Crystal, Space group, Case, Functional, Remark, Result, observed
MoTiHf4, No. 38, at p = 4 GPa, DFT (r2SCAN), -, lattice constant a 3.303 Å; lattice constant b 4.798 Å; lattice constant c 14.90 Å; density 12.06 g/cm³; mean distance to the nearest neighbour 2.826 Å; shortest distance from Mo to its first shell of neighbours 2.699 Å, -
Bi2TlGa, No. 40, -, DFT-PBEsol, -, energy of formation 0.2 eV/atom, -
CoTaTi, No. 69, -, PET-MAD-S 1.6 (machine-learned potential), -, volume 15 Å³/atom, -
Rh2IrSc, No. 123, -, DFT (LDA), -, density of states within about 0.2 eV of the Fermi level 0.925 states/eV per atom; mean Fermi velocity 4.148 10⁵ m/s, -
Cs2TiF2Br4, C2/m, -, DFT-PBEsol, -, volume 31 Å³/atom, -
ordered InP0.2Sb0.8, No. 65, at p = 2 GPa, DFT (r2SCAN), -, longest distance from Sb to its first shell of neighbours 3.641 Å; change in volume -4.739 %, -
Mg4PbSiO8, P3m1, -, DD-r²SCANH, -, calculated smallest direct gap 5.065 eV; median energy of the optical transitions 13.11 eV, -
Zr3O, No. 167, -, DFT (r2SCAN), -, volume 18 Å³/atom, volume = 17.83 Å³/atom (diffraction)
AgBGe4N4, P-43m, -, DFT (r2SCAN), -, mean electron mass 0.54 m_e, -
Mg2Sb2O7, No. 2, -, SevenNet-0+D3(BJ) (machine-learned potential), doubtful, elastic Debye temperature 456.6 K, -
AuSi4P2, No. 12, -, DFT (r2SCAN), -, lattice constant a 13.10 Å; lattice constant b 3.410 Å; lattice constant c 6.047 Å; density 4.934 g/cm³; mean distance to the nearest neighbour 2.326 Å; β of the conventional cell 112.3 °, -
Rh2Rb3CsSb4, No. 38, -, MACE-MPA-0 (machine-learned potential), -, volume 37 Å³/atom, -
Ni2AlIn, Pmma, +2.4% shear strain between [010] and [100], DFT (r2SCAN), -, density of states within about 0.4 eV of the Fermi level 0.436 states/eV per atom; energy relative to the unstrained cell 1.440 meV/atom; shear stress 1.269 GPa, -
ordered Mg0.5Cd0.5Cl, No. 12, -, vdW-DF-C09, -, bulk modulus 29 GPa, -
CuCo3V2, No. 38, -, PET-OMat-S (machine-learned potential), without LO-TO splitting, top optical phonon 301 cm-1, -
Cr2GaN, R3m, spins ferromagnetic, DFT (r2SCAN), -, net moment 1.2 μB/atom, -